First-principles data

When Au₃Pd (space group Pm-3m) (constrained to the Au₃Cu lattice) is calculated with GGA-PBEsol (remark: doubtful), the density of states within about 0.2 eV of the Fermi energy is 0.323 states/eV per atom. We ran r2SCAN meta-GGA on hafnium(II) bromide (space group Fm-3m) and found that its density of states within about 0.2 eV of the Fermi energy is 1.585 states/eV per atom, its orientationally averaged unscreened plasma frequency is 3.047 eV and its mean ρ_0 × λ over crystal directions is 11.65 10⁻¹⁶ Ω m². We ran GGA-PBE on hcp yttrium (space group P6₃/mmc) (P = 2 GPa) and found that its density of states within about 0.2 eV of the Fermi energy is 1.950 states/eV per atom and its mean Fermi velocity ⟨v_F⟩ is 2.582 10⁵ m/s. When LaRhSi3 (space group I4mm) is calculated with GGA-PBE, the density of states within about 0.2 eV of the Fermi energy is 0.361 states/eV per atom. We ran DFT-LDA on Ru₂Si (space group P-62m) and found that its density of states within about 0.2 eV of the Fermi energy is 0.744 states/eV per atom. We ran GGA-PBE on CHfNTi (space group P4/mmm) (constrained to the HfZrCN lattice) and found that its density of states within about 0.2 eV of the Fermi energy is 0.336 states/eV per atom and its mean Fermi velocity ⟨v_F⟩ is 6.040 10⁵ m/s. When NiPd (space group I4₁/amd) (constrained to the NiCu lattice) is calculated with GGA-PBEsol, the density of states within about 0.2 eV of the Fermi energy is 1.362 states/eV per atom, the mean Fermi velocity ⟨v_F⟩ is 2.844 10⁵ m/s, the spin polarization near E_F is -67.48 % and the maximum local spin moment is 0.719 μB. We ran r2SCAN meta-GGA on fluorite-type lutetium dihydride (space group Fm-3m) and found that its density of states within about 0.2 eV of the Fermi energy is 0.180 states/eV per atom and its mean Fermi velocity ⟨v_F⟩ is 7.740 10⁵ m/s. When Cu₆PtRh (space group P-6m2) is calculated with PW91, the density of states within about 0.2 eV of the Fermi energy is 0.555 states/eV per atom. We ran r2SCAN meta-GGA on NiAs-type ScTe (space group P63/mmc) and found that its density of states within about 0.2 eV of the Fermi energy is 0.700 states/eV per atom, its mean Fermi velocity ⟨v_F⟩ is 3.653 10⁵ m/s, its orientationally averaged unscreened plasma frequency is 3.105 eV, its bare in-plane plasma frequency ω_p,ab is 2.595 eV, its Drude plasma frequency for light polarized along c is 3.932 eV and its mean ρ_0 × λ over crystal directions is 20.32 10⁻¹⁶ Ω m². When D022 hafnium trialuminide is calculated with r2SCAN meta-GGA, the density of states within about 0.2 eV of the Fermi energy is 0.296 states/eV per atom, the mean Fermi velocity ⟨v_F⟩ is 6.958 10⁵ m/s, the orientationally averaged unscreened plasma frequency is 5.022 eV, the bare in-plane plasma frequency ω_p,ab is 5.145 eV, the Drude plasma frequency for light polarized along c is 4.767 eV and the mean ρ_0 × λ over crystal directions is 15.15 10⁻¹⁶ Ω m². We ran DFT-LDA on epsilon-dititanium nitride (space group P4₂/mnm) ((001) biaxial strain, ε = +3.6%) and found that its density of states within about 0.2 eV of the Fermi energy is 0.496 states/eV per atom, its energy relative to the unstrained structure is 44.26 meV atom⁻¹ and its mean biaxial stress (tension positive) is 15.46 GPa. When rutile-type palladium difluoride is calculated with GGA-PBEsol, the density of states within about 0.2 eV of the Fermi energy is 0.759 states/eV per atom. When Ti3Pt (space group Pm-3n) is calculated with WC, the density of states within about 0.2 eV of the Fermi energy is 1.230 states/eV per atom. We ran AM05 on LaAl2Ge2 (space group P-3m1) (-1% uniaxial strain along [0001]) and found that its density of states within about 0.2 eV of the Fermi energy is 0.355 states/eV per atom, its energy relative to the unstrained structure is 0.480 meV atom⁻¹ and its uniaxial stress (tension positive) is -0.868 GPa. We ran GGA-PBEsol on B2 ruthenium monoaluminide (space group Pm-3m) (P = 3 GPa) and found that its density of states within about 0.2 eV of the Fermi energy is 0.758 states/eV per atom, its mean Fermi velocity ⟨v_F⟩ is 5.775 10⁵ m/s, its Hill shear modulus is 121.8 GPa, its VRH Young's modulus is 311.3 GPa, its elastic stiffness c11 is 359.8 GPa and its elastic stiffness c12 is 170.4 GPa. Experimentally, RuAl (Pm-3m) at ambient pressure has a shear modulus of 106 GPa (polycrystal, experimental column of Table 8) and a Young's modulus of 271 GPa (polycrystal, experimental column of Table 8).